DFT results

GaTaO4 (space group I41md)
functional: LDA
average electron effective mass: 0.81 m₀

HfZrSe4 (space group P2/m)
functional: rev-vdW-DF2
bulk modulus B0: 33 GPa

In2PSb (space group P1), neutral In-on-Sb antisite defect (In_{Sb}) (site 1 of 2), 32-atom supercell, elemental reference states
functional: HSE06
remark: doubtful: it includes the strain energy of another functional's geometry
energy of formation: 1.79 eV

Cd2SeTe (space group Pmn21), (100) surface, 8.9 Å thin film
functional: GGA-PBEsol
CBM depth below vacuum: 4.09 eV

AlGaS2Se (space group Cc)
functional: r²SCAN+D3(BJ)
remark: doubtful: it includes the strain energy of another functional's geometry
E_form: -1.01 eV per atom

In3GaN4 (space group I-42m)
functional: r²SCAN
V/N: 14.5 Å3/atom

Ca4Ga8Sn3Ge (space group I4/mmm)
functional: r²SCAN
V/N: 21.9 Å3/atom

TaPd6Bi (space group P4/mmm), Pt substituting for Pd (next to 8 Pd and 4 Ta), 1 in 24
functional: r²SCAN
substitution energy E_sub: -0.35 eV

La5YSb6 (space group C2/m), (010) surface, 13.6 Å thin film
functional: r²SCAN
avg. NN distance rNN: 3.166 Å
film thickness (nucleus to nucleus): 11.47 Å
separation of the closest pair of atoms: 3.121 Å

La2Ni2GeSi (space group P4mm), In-for-Si substitution (In_{Si}), 1/4 substitution
functional: HSE06
substitution energy E_sub: 0.82 eV

KSnBr3 (space group Cmcm), (100) surface, 6.4 Å thin film
functional: GGA-PBEsol
VBM depth below vacuum: 4.20 eV

YRhBC (space group P4/nmm), O-for-C substitution (O_{C}), 1/8 substitution
functional: r²SCAN
mean density of states in a window of roughly ±0.4 eV centred on EF: 0.319 states/eV per atom

Ti3Rh (space group Cmcm), (001) surface, 13.1 Å thin film
functional: vdW-DF3-opt1
mean density of states in a window of roughly ±0.2 eV centred on EF: 1.226 states/eV per atom

Ge7S3Se4 (space group Cm), neutral vacant S site (Va_{S}) (site 1 of 3), 42-atom supercell, elemental reference states
functional: LDA
remark: doubtful: it includes the strain energy of another functional's geometry
energy of formation: 2.75 eV

CuAgHgSnTe4 (space group C2)
functional: OFR2
V/N: 31.2 Å3/atom

CdHgTe2 (space group Pm), neutral vacant Cd site (Va_{Cd}) (site 1 of 3), 24-atom supercell, elemental reference states
functional: HSE06
remark: doubtful: it includes the strain energy of another functional's geometry
energy of formation: 3.23 eV

Sr2HfPtO6 (space group C2/m), Bi-for-Hf substitution (Bi_{Hf}), 1/4 substitution
functional: r²SCAN
total spin moment ms of the cell: 0.995 Bohr magnetons
maximum local spin moment: 0.102 Bohr magnetons

Ge2ZrF8 (space group C2/m), two-dimensional (2D) nanosheet, layer count 3
functional: HISS
remark: doubtful
average electron effective mass: 2.68 m₀

Zr3Mn8Ga (space group P3m1), neutral vacant Zr site (Va_{Zr}) (next to 1 Ga, 12 Mn and 3 Zr), cell size N_atoms = 36
functional: HSE06
remark: doubtful: the cells may be in different spin or electronic states, so their differences needn't come from the stated change
total spin moment ms of the cell: 55.62 Bohr magnetons
maximum local spin moment: 3.399 Bohr magnetons

CsCl-type RhIn, Mn-for-Rh substitution (Mn_{Rh}), 1/16 substitution
functional: vdW-DF
mean density of states in a window of roughly ±0.4 eV centred on EF: 0.476 states/eV per atom

Ti4C3O (space group Cmmm)
functional: HSEsol
mean density of states in a window of roughly ±0.4 eV centred on EF: 0.245 states/eV per atom

Mg6Pd2Cu (space group P-3m1), (11-20) surface, 4.6 Å film
functional: GGA-PBEsol
mean density of states in a window of roughly ±0.2 eV centred on EF: 0.522 states/eV per atom

CrNi7 (space group Fm-3m), Pd-for-Ni substitution (Pd_{Ni}) (next to 12 Ni), 1/28 substitution
functional: r²SCAN+rVV10
remark: doubtful: it includes the strain energy of another functional's geometry
substitution energy E_sub: 0.21 eV

LaFeGe3 (space group I4mm)
functional: GGA-PBEsol
cell parameter a: 4.306 Å
cell parameter along the c axis: 9.893 Å
crystallographic density Dx: 7.470 g/cc
avg. NN distance rNN: 2.457 Å
separation of the closest pair of atoms: 2.255 Å
measured: a = 4.366, c = 9.973 Å (295 K, diffraction)

GaAlNP (space group Pmc21), (110) surface, 9.1 Å film
functional: GGA-PBEsol
CBM depth below vacuum: 3.92 eV

RhTaO4 (space group P2/c), Ir-for-Rh substitution (Ir_{Rh}), 1/4 substitution
functional: r²SCAN
substitution energy E_sub: 0.78 eV

Tl2BiAsTe4 (space group P2/m), Si-for-As substitution (Si_{As}), 1/4 substitution
functional: r²SCAN
theoretical width of the largest electronic gap close to EF: 0.218 eV
theoretical HOMO-LUMO energy gap ΔEHL: 0.000 eV

LiCaGaF6 (space group P312), (11-20) surface, 10.2 Å thin film
functional: PBEsol+D3(BJ)
remark: doubtful: it includes the strain energy of another functional's geometry
E_surf: 0.90 J m⁻²

Zr2Cu2P3 (space group P-1), Sb-for-P substitution (Sb_{P}) (next to 4 Cu and 3 Zr), 1/12 substitution
functional: r²SCAN
substitution energy E_sub: 1.92 eV

HfBiTe (space group R-3m), sheet, 1 layer
functional: rev-vdW-DF2
E_form: -0.30 eV per atom

hexagonal diamond Si
functional: HSEsol
theoretical width of the largest electronic gap close to EF: 0.938 eV
theoretical HOMO-LUMO energy gap ΔEHL: 0.938 eV
measured: band gap 1.2 eV (4-layer polytype, optical transmission)

La2NiAu2 (space group C2/m), (010) surface, 8.0 Å thin film
functional: r²SCAN+rVV10
work function Φ: 3.29 eV